Calculated properties

Compound & Space group & Functional & Remark & Result & observed \\
\hline
ordered In$_{0.5}$Ga$_{0.5}$Se$_{0.75}$Te$_{0.25}$ & P3m1, trigonal & PET-OMAD-S+D3(BJ) (machine-learned potential) & - & C$_{44}$ 12.37 GPa & - \\
WMoO6 & P4/mmm & PET-OMAD-S (machine-learned potential) & - & C$_{44}$ 64.14 GPa & - \\
rock-salt thorium mononitride & - & PBEsol & - & C$_{44}$ 74.97 GPa; Poisson's ratio (Hill) 0.291; polycrystalline longitudinal sound velocity 5.124 km s⁻¹; speed of sound (shear waves, polycrystal) 2.780 km s⁻¹; Debye temperature derived from elastic moduli 360.2 K & Debye temperature = 284 K (calorimetric) \\
wurtzite aluminum antimonide & - & CHGNet 0.3.0 (machine-learned potential) & - & C$_{44}$ 3.01 GPa; Poisson's ratio (Hill) 0.421; Vickers hardness predicted by an empirical model 1.205 GPa; polycrystalline longitudinal sound velocity 3.777 km s⁻¹; speed of sound (shear waves, polycrystal) 1.392 km s⁻¹; Debye temperature derived from elastic moduli 151.4 K & AlSb (F-43m): Poisson's ratio = 0.26 (polycrystal, 298 K), Knoop hardness = 4 GPa, longitudinal speed of sound = 4.91 km/s, transverse speed of sound = 2.84 km/s; AlSb (zincblende, F-43m): Debye temperature = 292 K (300 K) \\
ordered Si$_{0.5}$Sn$_{0.5}$ & P6$_{3}$mc, hexagonal & LDA & - & C$_{44}$ 31.98 GPa; Poisson's ratio (Hill) 0.245; Vickers hardness predicted by an empirical model 6.078 GPa; polycrystalline longitudinal sound velocity 5.062 km s⁻¹; speed of sound (shear waves, polycrystal) 2.941 km s⁻¹; Debye temperature derived from elastic moduli 327.2 K & - \\
AlB$_{4}$Sb$_{5}$ & R3m, rhombohedral & PET-MAD-S 1.6 (machine-learned potential) & - & C$_{44}$ 50.10 GPa & - \\
greenockite (cadmium sulphide) & - & PET-OMAD-S+D3(BJ) (machine-learned potential) & - & C$_{44}$ 13.40 GPa; Poisson's ratio (Hill) 0.390; polycrystalline longitudinal sound velocity 4.137 km s⁻¹; speed of sound (shear waves, polycrystal) 1.755 km s⁻¹; Debye temperature derived from elastic moduli 204.7 K & C44 = 14.9 GPa, Poisson's ratio = 0.38 (hexagonal, 293 K, polycrystal average from single-crystal data), longitudinal speed of sound = 4.5 km/s (300 K), transverse speed of sound = 1800 m/s (hexagonal, class 6mm, piezoelectrically stiffened shear mode v4D), Debye temperature = 219 K (wurtzite, 0 K) \\
Ga$_{3}$SbAs$_{2}$ & P3m1, trigonal & PET-MAD-S 1.6 (machine-learned potential) & - & C$_{44}$ 33.11 GPa; Poisson's ratio (Hill) 0.240; Vickers hardness predicted by an empirical model 5.523 GPa; polycrystalline longitudinal sound velocity 4.468 km s⁻¹; speed of sound (shear waves, polycrystal) 2.612 km s⁻¹; Debye temperature derived from elastic moduli 295.6 K & - \\
Cu$_{6}$S$_{4}$SeTe & P3m1, trigonal & MACE-MPA-0 (machine-learned potential) & - & C$_{44}$ 14.73 GPa & - \\
CuCoLaSi$_{2}$ & I-4m2, tetragonal & PET-OMat-S (machine-learned potential) & - & C$_{44}$ 79.79 GPa & - \\
Al$_{10}$MnTa & P312, trigonal & PET-OMat-S (machine-learned potential) & - & C$_{44}$ 82.45 GPa & - \\
9R-zinc sulphide & - & Stillinger-Weber (force field) & - & C$_{44}$ 20.57 GPa & - \\
AlGaInSb$_{3}$ & P3m1, trigonal & PBE & - & C$_{44}$ 21.88 GPa; Poisson's ratio (Hill) 0.262; Vickers hardness predicted by an empirical model 3.655 GPa; polycrystalline longitudinal sound velocity 3.890 km s⁻¹; speed of sound (shear waves, polycrystal) 2.210 km s⁻¹; Debye temperature derived from elastic moduli 229.9 K & - \\
wurtzite indium(III) arsenide & - & LDA & doubtful & C$_{44}$ 22.01 GPa; Poisson's ratio (Hill) 0.307; Vickers hardness predicted by an empirical model 3.981 GPa; polycrystalline longitudinal sound velocity 4.073 km s⁻¹; speed of sound (shear waves, polycrystal) 2.151 km s⁻¹; Debye temperature derived from elastic moduli 236.8 K & InAs (F-43m): Poisson's ratio = 0.3, microindentation hardness = 3.84 GPa, longitudinal speed of sound = 4.35 km/s, transverse speed of sound = 2.35 km/s, Debye temperature = 249 K (bulk value) \\
MnCo6Ni5 & P3m1 & PET-OMat-S (machine-learned potential) & - & C$_{44}$ 74.37 GPa & - \\
Cu$_{2}$AuAsS$_{4}$ & P-42m, tetragonal & PET-OMat-S (machine-learned potential) & - & C$_{44}$ 25.50 GPa; Poisson's ratio (Hill) 0.373; polycrystalline longitudinal sound velocity 4.194 km s⁻¹; speed of sound (shear waves, polycrystal) 1.885 km s⁻¹; Debye temperature derived from elastic moduli 233.0 K & - \\
HfV3N4 & R-3m & PET-MAD-S 1.6 (machine-learned potential) & - & C$_{44}$ 168.6 GPa & - \\
Co4TiGe & P-6m2 & MACE-MPA-0 (machine-learned potential) & - & C$_{44}$ 22.43 GPa; Poisson's ratio (Hill) 0.386; polycrystalline longitudinal sound velocity 5.650 km s⁻¹; speed of sound (shear waves, polycrystal) 2.432 km s⁻¹; Debye temperature derived from elastic moduli 358.1 K & - \\
In$_{3}$P$_{2}$Sb & I-4m2, tetragonal & PBEsol & - & C$_{44}$ 33.78 GPa; Poisson's ratio (Hill) 0.300; Vickers hardness predicted by an empirical model 3.952 GPa; polycrystalline longitudinal sound velocity 4.205 km s⁻¹; speed of sound (shear waves, polycrystal) 2.249 km s⁻¹; Debye temperature derived from elastic moduli 245.6 K & - \\
VTiC$_{2}$ & P4/mmm, tetragonal & MACE-MPA-0 (machine-learned potential) & - & C$_{44}$ 156.7 GPa; Poisson's ratio (Hill) 0.242; polycrystalline longitudinal sound velocity 10.34 km s⁻¹; speed of sound (shear waves, polycrystal) 6.028 km s⁻¹; Debye temperature derived from elastic moduli 940.5 K & - \\
Ge$_{3}$STe$_{2}$ & P-3m1, trigonal & PET-OMAD-S (machine-learned potential) & - & C$_{44}$ 52.82 GPa & - \\
ordered Hg$_{0.2}$Zn$_{0.8}$S & I-4m2, tetragonal & Stillinger-Weber (force field) & - & C$_{44}$ 21.98 GPa; Poisson's ratio (Hill) 0.373; polycrystalline longitudinal sound velocity 4.535 km s⁻¹; speed of sound (shear waves, polycrystal) 2.040 km s⁻¹; Debye temperature derived from elastic moduli 249.2 K & - \\
Rh & Fm-3m & PBE & - & C$_{44}$ 185.6 GPa; Poisson's ratio (Hill) 0.251; polycrystalline longitudinal sound velocity 6.164 km s⁻¹; speed of sound (shear waves, polycrystal) 3.553 km s⁻¹; Debye temperature derived from elastic moduli 486.7 K & C44 = 184.1 GPa (single crystal, 300 K), Poisson's ratio = 0.26 (fcc), longitudinal speed of sound = 6 km/s, transverse speed of sound = 3470 m/s, Debye temperature = 512 K (compiled low-temperature limit) \\
ordered ZrMo$_{0.5}$W$_{0.5}$Fe$_{4}$ & P3m1, trigonal & PET-OMat-S (machine-learned potential) & - & C$_{44}$ 52.62 GPa & - \\